DFT-PBEsol run on GeS, 2D slab, +1.5% equibiaxial in-plane strain finished: ionisation energy = 5.19 eV
DFT (r2SCAN) run on LiAg₂Sn in Pm-3m finished: volume per atom = 18.2 Å3/atom [observed: LiAg2Sn (Fm-3m): volume = 17.90 Å³/atom (293 K, diffraction)]
DFT-PBEsol run on BiFeTa₂O₈ in Cm, uniaxial [010] strain of +2% finished: volume per atom = 12.8 Å3/atom
DFT-PBEsol run on W3MoO12 in I4mm, at 6 GPa finished: lattice constant a = 7.467 angstrom, length of lattice vector c = 7.744 angstrom, density = 6.457 g/cc, nearest-neighbor distance averaged over all atoms = 1.819 angstrom, shortest bond length from Mo to its first coordination sphere = 1.735 angstrom, distance from Mo to its farthest first-shell neighbor = 1.878 angstrom
PBE+D3 run on MgCdZn₂O₄ in R3m finished: orientationally averaged effective hole mass (harmonic average) = 0.662 mₑ
PBE+D3(BJ) run on PTaC2 in P3m1 finished: volume per atom = 13.0 Å3/atom
DFT (r2SCAN) run on LiFeS₂ in P-3m1 finished: magnetization M = 0.25 μB/atom
PBE+U run on Ba₃Ti₂SnO₉ in Cmmm (remark: doubtful) finished: average electron effective mass = 1.47 mₑ
DFT-PBE run on HfTa₂Nb₄N₇ in Cm, (001) in-plane biaxial strain of -0.5% finished: distance from Ta to its farthest first-shell neighbor = 2.266 angstrom, ε⊥ (normal to the (001) plane) = 0.471 %
DFT-PBEsol run on FeGe₂ in Fmmm finished: magnetization M = 0.00 μB/atom
optB88-vdW run on Ag₄BN₂Cl in P4/mmm finished: volume per atom = 16.8 Å3/atom
DFT (LDA) run on ZrSi₃O₈ in P3m1 (remark: doubtful: it includes the strain energy of another functional's geometry) finished: heat of formation = -3.07 eV/atom
HSE06@PBE run on CaCO₃ in P321 finished: theoretical smallest valence-to-conduction band gap at the same k-point = 7.510 eV
DFT-PBEsol run on Bi₄NO₄Br in C2/m finished: volume per atom = 17.9 Å3/atom
non-SCC DFTB (tight binding) run on beta-quartz SiO₂, uniaxial [1-100] strain of -3.6% finished: strain energy = 6.310 meV/atom, tension-positive uniaxial stress = -4.162 GPa
DFT (r2SCAN) run on CaTiO₃ in Pm-3m, using the SrTiO₃ cell parameters finished: theoretical smallest valence-to-conduction band gap at the same k-point = 2.722 eV [observed: unstrained CaTiO3 (orthorhombic perovskite, Pnma): smallest direct gap = 3.5 eV (Gamma-Gamma, approximate)]
DFT-PBEsol run on ZrIn₃N₄ in Pm-3m finished: volume per atom = 12.7 Å3/atom
PBE+rVV10L run on ordered GaP₀.₅As₀.₅ in C2 (remark: doubtful: it includes the strain energy of another functional's geometry) finished: heat of formation = -0.35 eV/atom
DFT (LDA) run on InAlB2N4 in P3m1, on the lattice of GaAlB2N4 finished: DOS within ~0.2 eV of EF = 0.060 states/eV per atom
DFT-PBEsol run on HgFeAl₄Se₈ in F-43m, using the HgFeAl₄S₈ cell parameters finished: magnetization M = 0.28 μB/atom
hybrid DFT (HSE06) run on GaTe, 2D slab, using the GaSe cell parameters finished: ionisation energy = 4.71 eV
rSCAN run on Li₂TaNbO₆ in R-3, [0001] axis strained by -3.6%, remaining dimensions unchanged finished: orientationally averaged effective hole mass (harmonic average) = 0.780 mₑ
rev-vdW-DF2 run on ordered Sn₀.₅Ge₀.₅S in Pmn2₁ finished: heat of formation = -0.49 eV/atom
DFT-PBEsol run on Sr₂TiSnO₆ in I4/m, (100) in-plane biaxial strain of -3% (remark: doubtful) finished: average electron effective mass = 0.74 mₑ